Relaxed structures from a DFT study of Si on O's site in NbO2 (I41/a)

They can include metastable forms and reference structures, such as a clean host or a free molecule. Learned potentials proposed many of the starting structures, and made any amorphous part.

A periodic cell (Nb32O63Si), relaxed in HSE06 with forces of up to 0.19 eV/Å left:
96
Lattice="-6.8629 -6.8629 -2.9952 -6.8629 6.8629 -2.9952 0 0 -11.981" pbc="T T T"
Si -13.265 0.185 -16.865
O -10.198 1.572 -15.051
Nb -8.655 4.785 -15.06
O -10.582 -1.732 -14.982
O -7.026 1.707 -14.95
O -6.997 -5.369 -14.929
Nb -12.175 1.545 -14.937
Nb -8.67 -1.621 -14.829
Nb -5.097 -1.799 -13.683
Nb -8.622 1.873 -13.716
Nb -5.085 4.954 -13.582
O -8.463 -3.209 -13.516
O -8.556 -0.138 -13.468
O -5.16 0.286 -13.495
O -5.207 2.984 -13.474
O -12.039 0.224 -13.378
O -8.635 3.793 -13.318
O -5.114 -3.701 -13.217
Nb -8.415 -1.656 -12.138
O -7.259 -5.085 -11.978
O -10.377 -1.753 -11.952
Nb -5.37 1.498 -12.027
O -3.227 1.618 -12.018
O -9.965 1.719 -12.002
O -7.245 1.719 -11.996
O -3.713 -1.705 -11.943
O -6.486 -1.64 -11.948
O -6.531 5.024 -11.929
Nb -11.862 1.685 -11.815
Nb -8.409 5.163 -11.749
O -5.115 3.053 -10.712
O -1.223 -0.272 -10.556
Nb -1.823 1.764 -10.611
O -8.562 -3.065 -10.476
O -8.567 -0.298 -10.478
O -12.002 0.143 -10.522
O -5.176 0.419 -10.489
O -8.634 3.635 -10.503
O -5.17 -3.72 -10.41
Nb -8.59 -4.968 -10.284
Nb -5.121 -1.833 -10.338
Nb -8.622 1.598 -10.333
Nb -5.128 5.038 -10.252
O -3.59 -1.56 -9.073
O -7.071 -5.132 -9.008
O -10.567 -1.695 -8.964
O -6.647 -1.641 -9.031
O -10.118 1.748 -8.955
O -7.055 1.803 -9.029
O -3.143 1.765 -9.046
Nb -5.059 2.065 -8.986
O -6.719 5.09 -8.932
Nb -8.691 -1.685 -8.788
Nb -5.107 -1.518 -7.65
Nb -8.576 1.879 -7.675
Nb -5.109 4.983 -7.697
O -5.156 -3.614 -7.51
O -1.715 -0.141 -7.505
O -11.973 0.376 -7.537
O -5.147 0.396 -7.547
O -8.578 3.799 -7.494
O -8.549 -3.22 -7.402
O -8.569 -0.13 -7.428
O -5.103 3.04 -7.291
Nb -11.978 -1.509 -7.243
Nb -5.304 -5.187 -6.218
Nb -1.838 -1.686 -6.162
Nb -8.4 -1.646 -6.122
O -7.23 -5.236 -5.983
O -6.51 -1.659 -5.976
O -3.762 -1.71 -5.979
O -7.19 1.729 -6.018
O -3.238 1.686 -5.993
O -9.982 1.798 -6.001
O -6.473 5.14 -5.973
Nb -8.379 5.266 -5.951
O -10.436 -1.71 -5.871
Nb -5.314 1.687 -5.743
O -8.588 3.676 -4.785
O -5.305 -3.785 -4.7
Nb -1.72 1.666 -4.656
O -8.553 -0.268 -4.473
O -1.674 -0.314 -4.498
O -5.028 3.22 -4.478
Nb -8.576 -5.038 -4.364
O -8.517 -3.17 -4.45
O -5.097 0.166 -4.447
Nb -5.111 -1.864 -4.271
Nb -8.571 1.724 -4.302
Nb -5.02 1.708 -3.153
O -6.734 4.771 -3.094
O -6.683 -1.721 -3.018
O -3.52 -1.641 -2.998
Nb -4.908 -4.624 -2.95
O -3.051 1.661 -2.938
O -1.623 -0.411 -1.441

A periodic cell (Nb32O63Si, charge +1, net moment 1 μB), relaxed in HSE06 with forces of up to 0.13 eV/Å left:
96
Lattice="-6.8629 -6.8629 -2.9952 -6.8629 6.8629 -2.9952 0 0 -11.981" pbc="T T T"
Si -13.382 0.14 -17.049
O -10.571 -1.65 -14.95
O -10.168 1.603 -15.014
O -7.1 1.661 -14.89
Nb -8.552 -1.634 -14.763
Nb -5.099 -1.844 -13.72
Nb -8.663 1.849 -13.666
O -8.52 -3.163 -13.514
O -12.135 0.195 -13.489
O -5.121 0.265 -13.49
O -5.186 3.012 -13.485
O -8.566 3.763 -13.491
O -8.556 -0.148 -13.372
Nb -8.438 -5.14 -13.349
O -5.151 -3.778 -13.299
Nb -5.058 4.865 -13.206
Nb -5.461 -5.447 -12.174
Nb -1.899 -1.757 -12.168
Nb -8.441 -1.674 -12.086
O -10.457 -1.721 -11.988
O -6.502 -1.678 -11.968
O -3.745 -1.717 -11.998
Nb -5.21 1.434 -11.973
O -9.985 1.693 -12
O -7.115 1.683 -11.971
O -6.596 4.982 -11.977
O -2.992 1.643 -11.928
Nb -11.884 1.658 -11.933
O -7.321 -4.97 -11.683
O -5.026 3.041 -10.748
O -1.347 -0.385 -10.59
O -12.04 0.149 -10.602
O -5.198 -3.764 -10.473
O -8.57 -0.298 -10.469
O -5.097 0.366 -10.453
O -8.653 3.625 -10.533
O -8.623 -3.072 -10.429
Nb -8.534 1.589 -10.351
Nb -5.207 -1.918 -10.331
Nb -5.177 5.026 -10.308
Nb -8.633 -4.957 -10.167
Nb -12.009 1.7 -9.324
O -10.657 -1.678 -9.19
O -3.632 -1.636 -9.133
O -6.681 -1.647 -8.968
O -10.069 1.756 -8.977
O -6.992 1.83 -9.044
Nb -4.991 2.032 -8.99
O -6.757 5.087 -8.968
O -7.199 -5.131 -8.934
O -3.089 1.833 -8.909
Nb -1.719 -1.713 -8.788
Nb -8.728 -1.684 -8.726
Nb -5.168 4.98 -7.756
Nb -8.518 1.849 -7.689
O -5.122 -3.636 -7.627
Nb -5.177 -1.521 -7.609
O -5.108 0.408 -7.561
O -8.634 -3.307 -7.502
Nb -11.628 -1.485 -7.51
O -1.744 -0.159 -7.508
O -11.79 0.375 -7.499
O -8.544 3.778 -7.467
O -8.558 -0.077 -7.393
O -5.1 3.056 -7.306
Nb -8.577 -1.704 -6.169
O -6.566 -1.707 -6.095
Nb -1.869 -1.701 -6.145
O -3.801 -1.727 -5.98
O -7.177 1.732 -5.993
O -9.945 1.869 -5.968
O -7.082 -5.232 -5.91
O -3.196 1.686 -5.906
O -6.401 5.175 -5.942
Nb -5.306 1.705 -5.773
Nb -8.359 5.139 -5.829
O -10.659 -1.662 -5.735
O -5.278 -3.783 -4.773
Nb -8.58 -5.012 -4.559
O -8.567 -0.311 -4.518
O -1.705 -0.332 -4.508
O -5.141 0.164 -4.47
O -8.422 3.607 -4.503
O -8.552 -3.118 -4.426
O -5.097 3.26 -4.431
Nb -5.106 -1.875 -4.313
Nb -8.606 1.574 -4.314
Nb -1.735 1.579 -4.283
Nb -5.158 1.692 -3.191
O -7.087 -5.422 -3.113
O -6.669 -1.687 -3.052
Nb -4.905 -4.676 -3.045
O -3.497 -1.729 -3.013
O -6.358 5.506 -2.916
O -3.22 1.665 -2.833
O -1.662 -0.244 -1.475

A periodic cell (Nb32O63Si, charge +1, net moment 1 μB), relaxed in HSE06 with forces of up to 0.23 eV/Å left:
96
Lattice="-6.8629 -6.8629 -2.9952 -6.8629 6.8629 -2.9952 0 0 -11.981" pbc="T T T"
Si -13.282 0.212 -16.863
Nb -8.656 5.057 -15.193
O -10.162 1.571 -15.071
O -10.591 -1.698 -15.002
O -7.075 1.682 -14.959
O -6.977 -5.337 -14.903
Nb -8.666 -1.625 -14.823
Nb -5.088 -1.766 -13.672
Nb -8.632 1.857 -13.673
Nb -5.084 4.941 -13.592
O -8.456 -3.208 -13.505
O -5.163 0.305 -13.501
O -5.248 2.989 -13.491
O -8.557 -0.146 -13.405
O -12.014 0.236 -13.379
O -8.626 3.746 -13.425
O -5.081 -3.663 -13.183
Nb -8.414 -1.669 -12.117
O -7.224 -5.145 -12.029
O -10.382 -1.768 -11.955
Nb -5.378 1.511 -12.022
O -9.968 1.72 -11.989
O -7.252 1.712 -11.982
O -3.246 1.66 -12.023
O -6.508 5.098 -11.955
O -6.482 -1.639 -11.95
O -3.714 -1.636 -11.927
Nb -5.305 -5.224 -11.826
Nb -11.872 1.699 -11.792
Nb -8.416 5.125 -11.787
O -5.134 3.07 -10.724
O -1.227 -0.249 -10.582
Nb -1.846 1.785 -10.624
O -8.542 -3.106 -10.499
O -8.565 -0.317 -10.486
O -11.997 0.154 -10.508
O -5.179 0.412 -10.49
O -8.607 3.618 -10.513
O -5.148 -3.692 -10.412
Nb -8.595 -5.015 -10.288
Nb -5.119 -1.766 -10.329
Nb -8.632 1.582 -10.316
Nb -5.127 5.043 -10.258
O -3.575 -1.565 -9.079
O -3.158 1.751 -9.061
O -7.059 -5.134 -9.027
O -10.577 -1.711 -8.966
O -6.636 -1.645 -9.019
O -7.056 1.778 -9.023
Nb -5.074 2.069 -8.993
O -10.124 1.723 -8.938
O -6.715 5.093 -8.937
Nb -8.689 -1.72 -8.801
Nb -8.579 1.857 -7.664
Nb -5.113 4.987 -7.69
Nb -5.098 -1.508 -7.635
O -5.141 -3.613 -7.491
O -1.698 -0.169 -7.548
O -12.007 0.35 -7.515
O -5.138 0.396 -7.543
O -8.582 3.761 -7.48
O -8.545 -3.25 -7.44
O -8.576 -0.176 -7.441
Nb -11.984 -1.508 -7.288
O -5.115 3.041 -7.3
Nb -5.306 -5.178 -6.205
Nb -8.389 -1.708 -6.157
Nb -1.826 -1.694 -6.161
O -7.22 -5.181 -5.985
O -6.496 -1.678 -5.981
O -3.751 -1.709 -5.971
O -7.201 1.702 -6.01
O -3.24 1.686 -5.998
O -9.996 1.766 -5.988
O -6.478 5.13 -5.985
O -10.455 -1.763 -5.911
Nb -8.391 5.148 -5.842
Nb -5.312 1.686 -5.75
O -5.261 -3.787 -4.66
Nb -1.71 1.577 -4.663
O -8.632 3.567 -4.626
O -8.567 -0.33 -4.526
O -1.675 -0.322 -4.489
O -5.066 3.217 -4.493
Nb -8.581 -5.021 -4.381
O -8.509 -3.128 -4.444
O -5.115 0.171 -4.446
Nb -5.107 -1.852 -4.262
Nb -8.572 1.593 -4.319
Nb -5.007 1.716 -3.159
O -6.71 4.824 -3.078
O -6.686 -1.701 -3
O -3.513 -1.639 -3.018
O -3.066 1.696 -2.95
Nb -4.909 -4.597 -2.903
O -1.605 -0.228 -1.45

A periodic cell (Nb32O63Si, charge +3, net moment 1 μB), relaxed in HSE06 with forces of up to 0.14 eV/Å left:
96
Lattice="-6.8629 -6.8629 -2.9952 -6.8629 6.8629 -2.9952 0 0 -11.981" pbc="T T T"
Si -13.364 -0.24 -16.022
Nb -8.521 5.066 -15.228
O -7.254 -5.059 -15.098
O -10.619 -1.582 -15.12
O -10.163 1.7 -14.996
Nb -8.704 -1.603 -14.882
O -7.071 1.725 -14.929
Nb -4.907 4.772 -13.779
Nb -8.64 1.89 -13.661
O -5.196 -3.656 -13.559
O -8.548 -3.142 -13.603
O -8.548 -0.14 -13.453
O -12.045 0.314 -13.487
O -5.111 0.283 -13.463
O -5.08 2.932 -13.467
Nb -8.318 -5.067 -13.389
Nb -5.126 -1.653 -13.361
O -8.585 3.763 -13.416
Nb -11.997 -1.61 -13.311
Nb -8.604 -1.662 -12.186
Nb -5.365 -5.151 -12.087
O -9.979 1.67 -11.99
O -6.537 5.262 -12.003
O -10.514 -1.653 -11.886
O -6.649 -1.71 -11.935
O -3.623 -1.735 -11.898
O -7.176 1.704 -11.948
O -2.952 1.69 -11.947
O -7.277 -4.606 -11.811
Nb -11.876 1.702 -11.791
Nb -5.338 1.657 -11.828
Nb -5.184 -1.883 -10.633
O -5.053 3.25 -10.615
O -8.7 -3.016 -10.487
O -8.549 -0.327 -10.512
O -1.283 -0.322 -10.496
O -5.094 0.204 -10.461
O -8.627 3.561 -10.512
O -5.124 -3.748 -10.418
O -12.056 0.183 -10.432
Nb -8.605 1.583 -10.282
Nb -8.614 -4.959 -10.245
O -3.786 -1.665 -9.16
Nb -5.039 1.73 -9.163
O -3.013 1.714 -9.133
O -7.06 -5.11 -9.014
O -10.576 -1.702 -8.951
O -6.488 -1.708 -8.991
O -7.037 1.748 -8.955
O -6.661 5.115 -9.006
Nb -8.477 -1.715 -8.876
O -10.142 1.678 -8.909
Nb -1.882 -1.733 -8.727
O -1.673 -0.07 -7.577
Nb -8.601 1.852 -7.629
Nb -5.16 4.994 -7.629
O -5.079 -3.604 -7.488
O -8.511 -3.235 -7.454
Nb -4.788 -1.57 -7.46
O -8.514 -0.198 -7.486
O -12.129 0.318 -7.468
O -5.052 0.322 -7.531
O -5.101 3.079 -7.483
O -8.61 3.767 -7.512
Nb -11.899 -1.589 -7.433
Nb -5.283 -5.142 -6.162
Nb -8.279 -1.695 -6.209
Nb -1.849 -1.684 -6.209
O -10.356 -1.727 -6.088
O -6.368 -1.735 -5.976
O -10.054 1.615 -5.974
O -7.21 1.707 -6.025
O -6.51 5.112 -6.008
O -7.23 -5.133 -5.931
Nb -11.972 1.646 -5.875
O -3.254 1.72 -5.949
Nb -8.422 5.144 -5.902
O -3.798 -1.716 -5.768
Nb -5.316 1.694 -5.83
O -8.5 -0.313 -4.568
Nb -1.704 1.597 -4.646
O -8.6 3.589 -4.646
Nb -8.705 -4.972 -4.484
O -5.18 -3.781 -4.459
O -8.59 -3.057 -4.526
O -1.713 -0.326 -4.488
O -5.161 0.156 -4.537
O -5.149 3.196 -4.496
Nb -8.623 1.597 -4.327
Nb -5.16 -1.885 -4.233
Nb -5.124 1.638 -3.191
O -6.611 -1.683 -2.985
O -3.711 -1.744 -2.987
O -3.107 1.71 -2.975
O -6.582 4.968 -2.971
O -1.692 -0.244 -1.533

A periodic cell (Nb32O63Si, charge +5, net moment 1 μB), relaxed in HSE06 with forces of up to 0.16 eV/Å left:
96
Lattice="-6.8629 -6.8629 -2.9952 -6.8629 6.8629 -2.9952 0 0 -11.981" pbc="T T T"
O -7.345 -5.11 -15.183
O -10.719 -1.673 -15.062
O -10.144 1.679 -15.045
O -6.996 1.62 -14.94
Nb -8.732 4.863 -14.945
Nb -8.707 -1.746 -14.743
Nb -5.213 -1.623 -13.699
Nb -8.609 1.852 -13.674
O -5.27 -3.64 -13.523
O -8.559 -3.279 -13.464
O -8.637 -0.184 -13.468
O -12.031 0.404 -13.48
O -5.07 2.89 -13.49
Nb -5.25 4.711 -13.465
Nb -8.267 -5.374 -13.424
Nb -12.02 -1.49 -13.304
O -5.068 0.323 -13.292
O -8.505 3.804 -13.289
Nb -5.273 -5.206 -12.236
Nb -8.429 -1.713 -12.13
O -3.708 -1.826 -12.017
O -6.545 -1.682 -11.957
O -7.178 1.697 -11.972
O -3.064 1.674 -11.959
O -10.015 1.819 -11.973
O -6.496 5.196 -12.043
O -10.524 -1.663 -11.941
O -7.237 -5.137 -11.8
Nb -5.335 1.67 -11.726
Nb -8.509 5.19 -11.723
O -5.167 -3.793 -10.716
Nb -11.996 -1.518 -10.643
O -1.629 -0.379 -10.556
O -8.645 -3.043 -10.478
O -8.604 -0.321 -10.454
O -5.117 3.248 -10.532
O -8.515 3.637 -10.498
O -5.128 0.219 -10.428
O -12.039 0.428 -10.417
Nb -8.605 -4.956 -10.268
Nb -5.143 -1.865 -10.288
Nb -8.597 1.602 -10.274
O -3.533 -1.665 -9.07
Nb -4.931 1.767 -9.105
Nb -5.011 -4.77 -9.019
O -6.715 -1.785 -8.968
O -7.042 1.732 -8.958
O -3.006 1.677 -9.021
O -7.07 -5.023 -8.947
O -10.674 -1.698 -8.882
O -10.104 1.722 -8.948
O -6.634 5.174 -8.915
Nb -8.652 -1.675 -8.837
Nb -5.09 -1.858 -7.717
Nb -8.563 1.854 -7.655
O -12.079 0.303 -7.455
O -5.16 0.292 -7.549
O -5.137 3.214 -7.49
O -8.722 -3.21 -7.381
O -8.599 -0.19 -7.426
O -1.673 -0.154 -7.412
O -8.566 3.778 -7.424
O -5.152 -3.792 -7.292
Nb -5.286 1.711 -6.282
Nb -8.316 -1.719 -6.158
Nb -1.868 -1.726 -6.129
O -7.269 -5.141 -5.952
O -6.506 -1.727 -6.026
O -3.747 -1.734 -5.963
O -10.664 -1.429 -5.92
O -10.048 1.486 -5.924
O -7.16 1.732 -5.922
O -3.273 1.728 -5.938
O -6.478 5.144 -5.913
Nb -5.34 -5.204 -5.779
Si -10.452 0.074 -5.084
O -5.154 0.31 -4.744
Nb -1.732 1.698 -4.672
O -8.551 3.823 -4.691
O -8.772 -3.105 -4.576
O -5.193 -3.742 -4.473
O -8.914 -0.258 -4.515
O -1.67 -0.307 -4.494
O -5.13 3.009 -4.465
Nb -5.192 4.889 -4.476
Nb -5.16 -1.649 -4.304
Nb -8.509 1.939 -4.268
O -6.824 -1.693 -3.144
O -3.596 -1.673 -2.995
Nb -1.663 -1.524 -2.993
Nb -5.121 1.236 -3.04
O -3.134 1.55 -2.997
O -6.563 5.065 -2.984
Nb -5.413 -5.144 -2.849
O -1.701 -0.394 -1.484
Nb -1.99 1.88 -1.469

A periodic cell (Nb32O63Si, charge +6), relaxed in DD-RSH-CAM with forces of up to 0.16 eV/Å left:
96
Lattice="-6.8629 -6.8629 -2.9952 -6.8629 6.8629 -2.9952 0 0 -11.981" pbc="T T T"
O -7.33 -5.13 -15.163
O -10.149 1.669 -15.058
O -10.679 -1.664 -15.039
O -7.001 1.76 -14.901
Nb -8.757 4.851 -14.925
Nb -8.704 -1.723 -14.735
Nb -8.619 1.859 -13.68
Nb -5.205 -1.684 -13.63
Nb -5.24 4.805 -13.557
O -5.282 -3.649 -13.491
O -8.531 -3.257 -13.477
O -8.613 -0.177 -13.465
O -5.128 0.346 -13.541
O -12.031 0.37 -13.47
O -5.03 2.978 -13.493
Nb -8.288 -5.383 -13.425
Nb -12.027 -1.53 -13.336
O -8.575 3.806 -13.274
Nb -5.282 -5.24 -12.216
Nb -8.437 -1.708 -12.13
O -6.512 5.216 -12.065
O -3.762 -1.797 -12.024
O -10.527 -1.699 -11.95
O -6.535 -1.685 -11.951
O -7.17 1.701 -11.98
O -3.051 1.681 -11.992
O -10.033 1.799 -11.935
O -7.259 -5.154 -11.804
Nb -5.331 1.665 -11.809
Nb -8.499 5.189 -11.713
O -5.166 -3.808 -10.701
Nb -11.999 -1.701 -10.651
O -5.13 3.209 -10.576
O -8.639 -3.052 -10.484
O -1.672 -0.369 -10.535
O -8.603 -0.315 -10.456
O -5.115 0.2 -10.495
O -8.533 3.635 -10.496
O -12.046 0.342 -10.437
Nb -8.621 -4.955 -10.276
Nb -5.153 -1.874 -10.285
Nb -8.588 1.607 -10.27
Nb -4.955 1.73 -9.184
Nb -5.016 -4.843 -9.031
O -6.71 -1.786 -8.978
O -3.557 -1.674 -9.043
Nb -12.187 1.532 -8.958
O -3.036 1.688 -9.025
O -7.082 -5.055 -8.949
O -10.664 -1.727 -8.916
O -10.106 1.706 -8.925
O -7.038 1.731 -8.947
O -6.647 5.14 -8.91
Nb -8.693 -1.672 -8.848
Nb -5.105 -1.883 -7.709
Nb -8.56 1.86 -7.652
O -5.165 0.27 -7.538
O -5.143 3.136 -7.478
O -8.655 -3.204 -7.37
O -8.562 -0.183 -7.434
O -1.705 -0.166 -7.404
O -12.081 0.293 -7.45
O -8.596 3.772 -7.405
O -5.171 -3.807 -7.268
Nb -5.272 1.645 -6.267
Nb -8.305 -1.698 -6.166
Nb -1.866 -1.729 -6.119
O -6.481 -1.693 -5.999
O -7.237 -5.171 -5.935
O -3.768 -1.735 -5.948
O -10.553 -1.369 -5.906
O -10.045 1.477 -5.899
O -7.129 1.743 -5.889
O -3.283 1.711 -5.92
O -6.511 5.139 -5.931
Si -10.39 0.088 -5.023
Nb -1.733 1.715 -4.675
O -8.635 3.858 -4.676
O -8.695 -3.069 -4.552
O -5.157 0.35 -4.554
O -5.196 -3.781 -4.466
O -1.711 -0.301 -4.481
O -8.858 -0.225 -4.477
O -5.1 3.06 -4.411
Nb -5.179 5.058 -4.351
Nb -5.14 -1.908 -4.344
Nb -8.508 1.973 -4.257
O -6.718 -1.633 -3.123
Nb -5.108 1.541 -3.136
O -3.691 -1.67 -3.009
Nb -1.58 -1.493 -2.988
O -3.094 1.639 -2.982
O -6.688 5.085 -2.988
Nb -5.396 -5.163 -2.833
O -1.742 -0.396 -1.516
Nb -1.952 1.927 -1.471

A periodic cell (Nb32O63Si, charge +4), relaxed in DD-RSH-CAM with forces of up to 0.11 eV/Å left:
96
Lattice="-6.8629 -6.8629 -2.9952 -6.8629 6.8629 -2.9952 0 0 -11.981" pbc="T T T"
Si -10.44 -0.076 -15.976
O -10.207 1.375 -15.094
O -10.572 -1.424 -15.014
O -7.015 1.922 -14.99
Nb -8.823 4.849 -14.948
Nb -8.361 -1.753 -14.725
Nb -5.271 4.814 -13.758
Nb -8.617 1.848 -13.74
O -5.355 -3.692 -13.54
O -8.46 -3.323 -13.523
Nb -5.446 -1.53 -13.465
O -8.538 -0.121 -13.536
O -5.244 0.318 -13.5
O -12.09 0.401 -13.452
Nb -12.065 -1.562 -13.345
O -5.008 2.967 -13.32
O -8.605 3.809 -13.307
Nb -5.468 -5.182 -12.194
Nb -8.408 -1.707 -12.212
O -7.223 1.749 -12.159
O -3.842 -1.825 -12.063
O -6.505 5.249 -12.107
O -10.502 -1.636 -12.02
O -3.083 1.656 -11.957
O -9.961 1.809 -11.977
O -7.36 -5.16 -11.826
O -6.479 -1.72 -11.792
Nb -5.286 1.661 -11.717
Nb -8.438 5.185 -11.74
O -5.096 -3.821 -10.701
O -1.716 -0.415 -10.576
O -5.169 3.331 -10.553
O -8.646 -3.037 -10.53
O -8.5 -0.253 -10.459
O -11.983 0.373 -10.474
Nb -1.577 1.468 -10.452
Nb -8.214 1.604 -10.487
O -5.107 0.099 -10.428
O -8.477 3.644 -10.428
Nb -8.678 -4.913 -10.301
Nb -5.116 -1.875 -10.211
Nb -5.155 1.72 -9.213
O -3.097 1.693 -9.075
O -7.098 -5.021 -8.989
Nb -4.961 -4.875 -9.032
O -6.709 -1.81 -8.978
O -10.617 -1.7 -9.01
Nb -12.22 1.459 -8.991
O -3.54 -1.724 -8.933
O -9.876 1.719 -8.936
Nb -8.68 -1.672 -8.837
O -7.218 1.753 -8.775
O -6.629 5.221 -8.815
Nb -5.139 -1.908 -7.668
Nb -5.051 4.988 -7.643
O -8.583 -0.174 -7.463
O -11.992 0.275 -7.487
O -5.197 0.251 -7.539
Nb -8.781 1.905 -7.473
O -5.128 3.118 -7.527
O -8.624 -3.205 -7.382
O -1.72 -0.149 -7.442
O -8.633 3.836 -7.424
O -5.12 -3.863 -7.254
Nb -8.464 -1.667 -6.164
Nb -1.701 -1.674 -6.161
Nb -5.321 1.472 -6.106
O -7.229 -5.25 -5.97
O -3.743 -1.706 -5.975
O -10.018 1.721 -5.958
O -3.295 1.723 -5.978
O -7.237 1.753 -5.95
O -6.516 5.224 -6.009
O -10.486 -1.702 -5.889
O -6.541 -1.706 -5.946
O -5.156 3.064 -4.757
Nb -1.751 1.733 -4.713
O -8.71 3.897 -4.742
O -5.168 0.454 -4.566
O -5.14 -3.843 -4.507
O -8.601 -3.132 -4.458
Nb -4.992 -1.977 -4.53
O -1.786 -0.276 -4.486
O -8.855 -0.216 -4.467
Nb -8.569 1.998 -4.352
Nb -5.155 4.991 -4.304
O -7.26 -5.216 -3.21
O -6.468 -1.644 -3.225
O -3.902 -1.686 -3.069
Nb -5.091 2.012 -3.077
O -6.804 4.971 -3.11
Nb -1.514 -1.483 -3.012
O -3.112 1.748 -2.966
Nb -5.272 -5.259 -2.788
O -1.811 -0.388 -1.551
Nb -1.892 1.884 -1.428

A periodic cell (Nb32O63Si, charge +2), relaxed in DD-RSH-CAM with forces of up to 0.12 eV/Å left:
96
Lattice="-6.8629 -6.8629 -2.9952 -6.8629 6.8629 -2.9952 0 0 -11.981" pbc="T T T"
Si -13.395 0.161 -17.065
O -7.106 -5.412 -15.075
O -10.547 -1.694 -14.965
O -10.167 1.621 -15.008
O -7.101 1.667 -14.886
Nb -8.534 -1.644 -14.787
Nb -5.105 -1.814 -13.713
Nb -8.664 1.838 -13.661
O -8.376 -3.217 -13.558
O -12.115 0.194 -13.499
O -5.13 0.276 -13.471
O -5.182 3.008 -13.467
O -8.564 3.753 -13.498
Nb -8.514 -5.111 -13.361
O -8.549 -0.179 -13.376
O -5.153 -3.759 -13.324
Nb -5.054 4.849 -13.212
Nb -5.456 -5.409 -12.169
Nb -1.909 -1.753 -12.164
Nb -8.441 -1.69 -12.052
O -10.452 -1.772 -11.993
O -6.517 -1.681 -11.957
O -3.746 -1.711 -11.999
Nb -5.265 1.444 -11.952
O -9.989 1.685 -12.005
O -7.142 1.674 -11.966
O -6.595 4.997 -11.993
O -2.983 1.643 -11.887
Nb -11.882 1.659 -11.926
Nb -8.579 5.14 -11.781
O -7.311 -4.965 -11.687
O -5.052 3.039 -10.736
O -1.343 -0.309 -10.581
O -12.031 0.151 -10.593
O -5.199 -3.755 -10.454
O -8.577 -0.303 -10.495
O -5.116 0.361 -10.45
O -8.644 3.617 -10.543
O -8.634 -3.084 -10.425
Nb -5.205 -1.912 -10.324
Nb -8.56 1.594 -10.343
Nb -5.17 5.043 -10.328
Nb -8.609 -4.983 -10.18
Nb -12.015 1.704 -9.309
O -10.658 -1.675 -9.179
O -3.626 -1.64 -9.136
O -7.004 1.816 -9.054
O -6.673 -1.648 -8.961
O -10.075 1.752 -8.96
O -3.081 1.776 -8.975
Nb -5.043 2.003 -8.986
O -6.741 5.087 -8.974
O -7.205 -5.143 -8.936
Nb -8.721 -1.693 -8.722
Nb -5.163 4.991 -7.754
Nb -8.522 1.843 -7.672
O -5.117 -3.643 -7.624
Nb -5.171 -1.529 -7.599
O -5.103 0.406 -7.575
O -8.632 -3.304 -7.498
Nb -11.646 -1.482 -7.517
O -1.743 -0.175 -7.503
O -11.808 0.377 -7.49
O -8.54 3.777 -7.464
O -8.56 -0.078 -7.389
O -5.094 3.054 -7.323
Nb -8.572 -1.698 -6.173
O -6.56 -1.698 -6.099
Nb -1.857 -1.711 -6.132
O -3.789 -1.723 -5.977
O -7.166 1.736 -5.99
O -9.937 1.876 -5.968
O -7.093 -5.222 -5.916
O -3.183 1.693 -5.924
O -6.406 5.173 -5.942
Nb -5.293 1.717 -5.768
Nb -8.371 5.139 -5.834
O -10.674 -1.666 -5.75
O -5.269 -3.771 -4.765
Nb -8.57 -5.02 -4.566
O -8.575 -0.308 -4.505
O -1.705 -0.335 -4.509
O -5.132 0.179 -4.468
O -8.431 3.619 -4.497
O -8.556 -3.128 -4.434
O -5.098 3.259 -4.421
Nb -5.1 -1.855 -4.323
Nb -8.601 1.58 -4.313
Nb -1.745 1.58 -4.294
Nb -5.154 1.693 -3.182
Nb -4.887 -4.664 -3.055
O -6.667 -1.671 -3.08
O -3.507 -1.723 -3.004
O -6.363 5.531 -2.89
O -3.214 1.667 -2.829
O -1.66 -0.247 -1.469
